Simulation summary

- AlTlCl₂F₄ [C2/m]: PBEsol cell volume per atom 16.2 Å³/atom
- NiB [P2₁/m]: r2SCAN+rVV10 cell volume per atom 7.8 Å³/atom [measured: NiB (Cmcm): volume 8.02 Å³/atom (diffraction)]
- CoHf₂N [Cmcm], -0.8% uniaxial deformation along [010]: HSE06 cell volume per atom 13.7 Å³/atom
- Cd4Hg2Se2TeS3 [C2]: r²SCAN cell volume per atom 28.2 Å³/atom
- K₂SiH₆ [Fm-3m]: PBEsol cell volume per atom 12.4 Å³/atom
- A15 Mo₃Si: LDA cell volume per atom 14.2 Å³/atom [measured: volume 14.64 Å³/atom (diffraction)]
- In₂Zn₂RhPdTi₂ [P-4m2]: PET-OMat-S (machine-learned potential) cell volume per atom 16.5 Å³/atom
- AuAsO₄ [I-4]: LDA cell volume per atom 13.0 Å³/atom
- Al₂AsP [R3m]: r²SCAN cell volume per atom 21.7 Å³/atom
- BiVTe [Pmn2₁]: BEEF-vdW (remark: not the ground state) cell volume per atom 26.5 Å³/atom
- MgHg6Se5Te2 [R3m]: vdW-DF-cx cell volume per atom 31.5 Å³/atom
- Au2Cd3 [R-3m]: HSE06 cell volume per atom 19.6 Å³/atom